First-principles data

compound & symmetry & system & theory & remark & result & measured \\
\hline
Mg$_2$SiTe$_4$ & I$\bar{4}$2m, No. 121 & - & hybrid DFT (HSE06) & - & bulk modulus K 24 GPa & - \\
GeSi$_8$Sn$_3$ & Cm, No. 8 & -0.75% uniaxial strain along [001] & DFT (r2SCAN) & - & average DOS within approximately ±0.4 eV of the Fermi level 0.086 states/eV per atom; strain energy E$_s$ 0.500 meV atom⁻¹; uniaxial stress σ (positive in tension) -0.812 GPa & - \\
CdPb$_6$STe$_6$ & R3m, No. 160 & - & GFN1-xTB (tight binding) & - & average volume per atom 28.9 Å³/atom & - \\
tetragonal Ca$_{2}$LuCo$_{7}$P$_{3}$ & I-4m2, tetragonal & - & DFT (r2SCAN) & doubtful: the cell isn't fully relaxed & net magnetization 0.37 μB per atom & - \\
Co$_3$NiRh & Imm2, No. 44 & - & hybrid DFT (HSE06) & - & average DOS within approximately ±0.4 eV of the Fermi level 0.425 states/eV per atom; largest atomic spin magnetic moment 2.232 μ_B & - \\
MgS & P3m1 & - & DFT-PBEsol & without LO-TO splitting & highest phonon wavenumber at q = 0 (without LO–TO splitting) 397 cm⁻¹ & MgS (Fm-3m): highest zone-centre phonon = 240 cm⁻¹ (infrared spectroscopy) \\
VNi3Se4 & P-42m & - & DFT-PBEsol & - & softest optical mode frequency at q = 0 (negative if unstable) 59.36 cm⁻¹ & - \\
Al$_2$OTi$_6$ & P$\bar{3}$m1, No. 164 & - & LAK & - & formation energy from the elements -0.91 eV per atom & - \\